r²SCAN gives La2TeSO2 (space group C2/m) (4 + 4 superlattice) a density of 6.011 g/cm³, a mean distance to the nearest neighbour of 2.399 Å, a lattice constant a of 6.175 Å, a lattice constant b of 13.71 Å, a lattice constant c of 12.25 Å and a β of the conventional cell of 90.26 °.

CHGNet 0.3.0 (machine-learned potential) predicts that K2FeRuO6 (space group No. 225) (superlattice, 1/1 stacking) has a shear modulus (Hill average) of 47.54 GPa, a Young's modulus (Hill average) of 126.7 GPa, a Poisson's ratio (Hill average) of 0.333, a longitudinal speed of sound in a polycrystal of 6.550 km/s, a transverse speed of sound in a polycrystal of 3.279 km/s and an elastic Debye temperature of 472.7 K.

HSE gives Hf2CoSb (space group No. 11) an energy of formation of -0.4 eV per atom.

r2SCAN+rVV10 gives ZrSeS (space group R-3m) (2 + 2 superlattice) a volume of 25 Å³ per atom.

PET-OMat-S (machine-learned potential) gives YRu3Ni2 (space group No. 191) an energy of formation of -0.1 eV per atom.

PET-OMat-S (machine-learned potential) predicts that Ni4In3Sn3 (space group No. 13) (superlattice, 2/2 stacking) has a volume of 19 Å³ per atom.

N12-SX predicts that a two-dimensional crystal of Sc2Se3 (scandium(III) selenide) (parallel-stacked bilayer, Se on top of Sc) has an electron affinity of 4.6 eV.

AM05 gives orthorhombic Ag3Sn (remark: doubtful: it includes the strain energy of another functional's geometry) an energy of formation of 0.0 eV per atom. Measurements on it find a formation enthalpy of -18.76 kJ/mol (298.15 K, solid-state EMF at 327-427 K).

GGA-PBEsol gives SrNi2Ge (space group No. 166) a computed band gap of 0.0 eV.

GGA-PBEsol predicts that Ti2C (space group Fd-3m) has an energy of formation of -0.7 eV per atom.

PET-OMat-S (machine-learned potential) gives CoRu2Sb (space group No. 123) (remark: not the ground state) an energy of formation of 0.2 eV per atom.

rMGGAC predicts that Pt2Si (space group I4/mmm) has a density of states within about 0.4 eV of the Fermi level of 0.260 states/eV per atom.

GGA-PBEsol predicts that TiFe2Ga (space group No. 123) has a density of 7.955 g/cm³, a mean distance to the nearest neighbour of 2.491 Å, a lattice constant a of 2.915 Å, a lattice constant c of 5.634 Å and a mean distance from Ga to its 8 nearest neighbours of 2.487 Å.

rev-vdW-DF2 predicts that a two-dimensional crystal of PbZnSe2 (bilayer, parallel stacking, Se above a hollow site) has a density of states within about 0.2 eV of the Fermi level of 0.387 states/eV per atom and a binding energy of the two layers of 0.478 J/m².

PET-OMat-S (machine-learned potential) gives AuIn2Sn2Sb (space group No. 10) (superlattice, 1/1 stacking) a volume of 29 Å³ per atom.

GGA-PBEsol gives CrMoB3 (space group Amm2) (1 + 1 superlattice) a mean distance from Mo to its 7 nearest neighbours of 2.293 Å.

SG4 predicts that metacinnabar (mercuric sulfide) has a longitudinal speed of sound in a polycrystal of 3.253 km/s, a transverse speed of sound in a polycrystal of 1.433 km/s and an elastic Debye temperature of 163.7 K. Experimentally, HgS (cinnabar, P3121) has a longitudinal speed of sound of 2.4 km/s and a transverse speed of sound of 1.27 km/s. Experimentally, HgS (phase not stated) has a Debye temperature of 152 K (calorimetric, extrapolated to 0 K).

GGA-PBEsol predicts that Sc3TiNiPt (space group No. 51) (superlattice, 2/2 stacking) has an energy of formation of -0.5 eV per atom.

GGA-PBEsol predicts that YPtSiGe (space group C2/m) (2 + 2 superlattice) has an energy of formation of -0.9 eV per atom.

r²SCAN gives ordered TiSe0.5S0.5 (space group No. 187) (superlattice, 4/4 stacking) a volume of 16 Å³ per atom.

WC predicts that CdCoNiIn (space group F-43m) (remark: not the ground state) has a density of states within about 0.4 eV of the Fermi level of 0.782 states/eV per atom, a spin polarisation near the Fermi level of -21.89 % and a largest spin moment on one atom of 0.625 μB.

GGA-PBEsol predicts that HfW2N (space group No. 129) has a volume of 14 Å³ per atom.

v2-sregTM predicts that WCo4Cu (space group No. 216) has a reflectance at 589 nm of 65.52 %, a refractive index at 589 nm of 3.328, an extinction coefficient at 589 nm of 4.458, a refractive index at 193 nm of 1.066 and an extinction coefficient at 193 nm of 2.431.

GGA-PBEsol gives ordered Ta0.5Nb0.5Mo4 (space group No. 85) (superlattice, 2/2 stacking) a volume of 16 Å³ per atom.